G₀W₀@r2SCAN run on Cs3TaS4 [Pnma] finished: least direct gap by G0W0 from r2SCAN = 4.88 eV, excess of the least direct gap over the band gap by G0W0 from r2SCAN = 0.00 eV
G₀W₀@r2SCAN run on wolframite-type scandium tantalate [P2/c] finished: least direct gap by G0W0 from r2SCAN = 6.35 eV, excess of the least direct gap over the band gap by G0W0 from r2SCAN = 0.00 eV
G₀W₀@r2SCAN run on TlPO4 [Cmcm], start: r²SCAN finished: least direct gap by G0W0 from r2SCAN = 3.67 eV, excess of the least direct gap over the band gap by G0W0 from r2SCAN = 0.45 eV
G₀W₀@r2SCAN run on Na10TaGaP6 [Pc], start: r²SCAN finished: least direct gap by G0W0 from r2SCAN = 2.50 eV, excess of the least direct gap over the band gap by G0W0 from r2SCAN = 0.00 eV
G₀W₀@r2SCAN run on NaScTe2 [R-3m], start: r²SCAN finished: least direct gap by G0W0 from r2SCAN = 2.63 eV, excess of the least direct gap over the band gap by G0W0 from r2SCAN = 0.62 eV
G₀W₀@r2SCAN run on LaLuSe3 [P21/m], start: r²SCAN finished: least direct gap by G0W0 from r2SCAN = 2.51 eV, excess of the least direct gap over the band gap by G0W0 from r2SCAN = 0.47 eV
G₀W₀@r2SCAN run on BiAs3O6 [P2_1], start: r²SCAN finished: least direct gap by G0W0 from r2SCAN = 4.75 eV, excess of the least direct gap over the band gap by G0W0 from r2SCAN = 0.00 eV
G₀W₀@r2SCAN run on InGaN2 [P-4m2], start: r²SCAN finished: least direct gap by G0W0 from r2SCAN = 1.10 eV, excess of the least direct gap over the band gap by G0W0 from r2SCAN = 0.00 eV [lab value: In0.5Ga0.5N (alloy, wurtzite, P63mc): band gap 1.75 eV (film, 295 K, optical absorption)]
G₀W₀@r2SCAN run on InAl4As5 [P2_1], start: r²SCAN finished: least direct gap by G0W0 from r2SCAN = 2.58 eV, excess of the least direct gap over the band gap by G0W0 from r2SCAN = 0.06 eV
G₀W₀@r2SCAN run on BaSrI4 [P212121], start: r²SCAN finished: least direct gap by G0W0 from r2SCAN = 6.04 eV, excess of the least direct gap over the band gap by G0W0 from r2SCAN = 0.00 eV
G₀W₀@r2SCAN run on phosphorus pentoxide [Fdd2] finished: least direct gap by G0W0 from r2SCAN = 9.77 eV, excess of the least direct gap over the band gap by G0W0 from r2SCAN = 0.00 eV
G₀W₀@r2SCAN run on Sc2VO4(PO4) [I-4m2] finished: least direct gap by G0W0 from r2SCAN = 5.38 eV, excess of the least direct gap over the band gap by G0W0 from r2SCAN = 0.00 eV [lab value: ScV0.5P0.5O4 (alloy, I41/amd): band gap 3.46 eV (295 K, diffuse reflectance)]
G₀W₀@r2SCAN run on brucite Mg(OH)2 [P-3m1] finished: least direct gap by G0W0 from r2SCAN = 8.37 eV, excess of the least direct gap over the band gap by G0W0 from r2SCAN = 0.00 eV
G₀W₀@r2SCAN run on K6MgO4 [P6_3mc], start: r²SCAN finished: least direct gap by G0W0 from r2SCAN = 4.00 eV, excess of the least direct gap over the band gap by G0W0 from r2SCAN = 0.00 eV
G₀W₀@r2SCAN run on Cs2Rb3Sr2Ta2O8F3 [P-1], start: r²SCAN finished: least direct gap by G0W0 from r2SCAN = 6.23 eV, excess of the least direct gap over the band gap by G0W0 from r2SCAN = 0.00 eV
G₀W₀@r2SCAN run on MgGa2GeO6 [R3], start: r²SCAN finished: least direct gap by G0W0 from r2SCAN = 5.77 eV, excess of the least direct gap over the band gap by G0W0 from r2SCAN = 0.18 eV
G₀W₀@r2SCAN run on Cs4Zn3As2S2 [Cccm], start: r²SCAN finished: least direct gap by G0W0 from r2SCAN = 2.70 eV, excess of the least direct gap over the band gap by G0W0 from r2SCAN = 0.00 eV
G₀W₀@r2SCAN run on CdGeAs2N4 [P2_1], start: r²SCAN finished: least direct gap by G0W0 from r2SCAN = 3.34 eV, excess of the least direct gap over the band gap by G0W0 from r2SCAN = 0.00 eV
G₀W₀@r2SCAN run on Ba3BeO4 [R-3c], start: r²SCAN finished: least direct gap by G0W0 from r2SCAN = 4.80 eV, excess of the least direct gap over the band gap by G0W0 from r2SCAN = 0.07 eV
G₀W₀@r2SCAN run on HfAl4C4 [P63mc], start: r²SCAN finished: least direct gap by G0W0 from r2SCAN = 1.46 eV, excess of the least direct gap over the band gap by G0W0 from r2SCAN = 0.72 eV